Calculated properties

| formula | space group | system | method | remark | result | lab value |
|---|---|---|---|---|---|---|
| intermetallic Cu2AgAl | Fm-3m, #225 | - | PBEsol | - | elastic constant C44 77.18 GPa; Poisson's ratio (Hill average) 0.418 | - |
| intermetallic AlCu | P4/nmm, #129 | - | WC | - | formation energy -0.15 eV per atom | AlCu (C2/m): formation enthalpy -9.8 kcal/mol (298 K) |
| hafnium zirconium sulfide Hf2ZrS6 | - | sheet, -2% in-plane biaxial strain | HSE06@PBE | - | calculated smallest direct gap 1.984 eV | - |
| KCsClI | P4/mmm | at 1 GPa | WC | doubtful | hole mass (harmonic mean over directions) 0.866 m_e | - |
| indium scandium aluminum nitride In4ScAlN6 | P3m1, #156 | - | PET-MAD-S 1.6 (machine-learned potential) | - | lowest optical phonon at the zone centre (negative if imaginary) 49.97 cm⁻¹ | - |
| AuAg2CuIn | R3m | - | r2SCAN | - | lattice constant a 3.006 Å; lattice constant c 33.52 Å; density 11.23 g/cm³; mean distance to the nearest neighbour 2.772 Å; shortest distance from In to its first shell of neighbours 2.749 Å; longest distance from In to its first shell of neighbours 3.006 Å | - |
| lanthanum tantalum niobium nitride La2TaNbN4 | P-6m2, #187 | - | PET-OMat-S (machine-learned potential) | - | lowest optical phonon at the zone centre (negative if imaginary) 80.62 cm⁻¹ | - |
| barium strontium iridium oxide BaSrIrO4 | I4mm, #107 | (001) plane strained biaxially by -2% | SevenNet-0 (machine-learned potential) | - | energy relative to the unstrained cell 7.430 meV/atom; mean in-plane stress, positive in tension -4.252 GPa | - |
| barium strontium tin oxide Ba2SrSn3O9 | P-3m1, #164 | - | MACE-MPA-0 (machine-learned potential) | - | shear modulus (Hill average) 83.12 GPa; Young's modulus (Hill average) 206.8 GPa; elastic constant C11 245.9 GPa; elastic constant C12 78.57 GPa; elastic constant C13 80.32 GPa; elastic constant C33 241.0 GPa | - |
| α-Si3N4 | - | +1.5% uniaxial deformation along [1-100] | HSE06@PBE | - | calculated smallest direct gap 6.039 eV | unstrained Si3N4 (P31c): optical gap 5.6 eV (powder, diffuse reflectance edge) |
| AlInAsSb | Pmm2, #25 | - | PBEsol | - | formation energy -0.17 eV per atom | - |
| ZrPtGe | F-43m | - | PET-OMat-S+D3(BJ) (machine-learned potential) | - | shear modulus (Hill average) 61.77 GPa; Young's modulus (Hill average) 164.8 GPa; elastic constant C11 227.0 GPa; elastic constant C12 135.3 GPa; elastic constant C44 75.42 GPa; Poisson's ratio (Hill average) 0.334 | - |
| Sn3Si2GeO12 | P2, #3 | at 10 gigapascals | r2SCAN | without LO-TO splitting | highest zone-center phonon frequency 1044 cm⁻¹ | - |
| TiMoS4 | P-6m2 | - | GFN1-xTB (tight binding) | doubtful: it relaxed to a cell whose proportions differ from the given one's by over 8% | bulk modulus 54 GPa | - |
| MoZrTaS6 | - | sheet | WC | - | net magnetic moment 0.06 μB per atom | - |
| potassium sodium niobium oxide KNaNb2O6 | R3, #146 | - | PBEsol | doubtful | hole mass (harmonic mean over directions) 1.736 m_e | - |
| Ce2SnO6 | P-3m1 | - | optB88-vdW | - | calculated band gap 1.49 eV | - |
| cesium ruthenium chloride Cs2RuCl6 | Fm-3m, #225 | +0.75% uniaxial deformation along [001] | PBE | - | net magnetic moment 0.22 μB per atom | - |
| tungsten vanadium nitride WVN2 | P63/mmc, #194 | - | PET-OMat-S (machine-learned potential) | - | shear modulus (Hill average) 252.0 GPa; Young's modulus (Hill average) 613.7 GPa; elastic constant C11 650.9 GPa; elastic constant C12 211.9 GPa; elastic constant C13 183.1 GPa; elastic constant C33 812.0 GPa | - |
| potassium lanthanum hafnium oxide KLaHf2O6 | P4/mmm, #123 | at 6 gigapascals | PW91 | - | volume 13.7 Å³ per atom | - |
| LaAgOS | P3m1 | at 0.5 GPa | HSE06 | - | calculated smallest direct gap 1.070 eV | - |
| hafnium zirconium oxide HfZr3O8 | P-4m2, #115 | (001) plane strained biaxially by -1.5% | PBEsol | - | mean electron effective mass 0.85 electron masses | - |
| wurtzite CdSe | P63mc, #186 | - | r2SCAN | - | bulk modulus 52 GPa | bulk modulus 53.2 GPa (ultrasonics) |
| HgZnTe2 | R3m | - | PBE | - | volume 33.1 Å³ per atom | - |
| CuGeO2 | - | sheet | PBEsol | doubtful | work function 4.93 eV | - |
| 21R-SiC | - | - | PBE | doubtful: it includes the strain energy of another functional's geometry | formation energy -0.22 eV per atom | SiC (3C, F-43m): formation enthalpy -62.7 kJ/mol (298 K) |
| Ni6Pd2Ge7Si | Pm, #6 | - | SevenNet-0 (machine-learned potential) | - | bulk modulus 136 GPa | - |
| Mo2SSe3 | - | sheet | GFN1-xTB (tight binding) | - | mean electron effective mass 0.58 electron masses | - |
| cadmium zinc sulfide CdZnS2 | R3m, #160 | (10-10) plane strained biaxially by -1% | PBEsol | - | energy relative to the unstrained cell 1.676 meV/atom; mean in-plane stress, positive in tension -1.070 GPa | - |
| WTeReSe9 | P3m1, #156 | - | r2SCAN | doubtful: it includes the strain energy of another functional's geometry | formation energy 0.16 eV per atom | - |
| intermetallic MnZn | Pm-3m, #221 | - | BLYP | - | density of states within about 0.2 eV of the Fermi level 0.622 states/eV per atom; mean Fermi velocity 3.034 10⁵ m/s; spin polarisation near the Fermi level -6.26 %; largest spin moment on one atom 3.029 μB | Mn0.50Zn0.50 (alloy, β1, CsCl type, Pm-3m): ordered moment 3.4 μB (for Mn, canted, total Mn moment, neutron diffraction) |
| nickel platinum sulfide NiPtS2 | P-3m1, #164 | - | PBEsol | - | density of states within about 0.2 eV of the Fermi level 0.607 states/eV per atom; mean Fermi velocity 3.360 10⁵ m/s | - |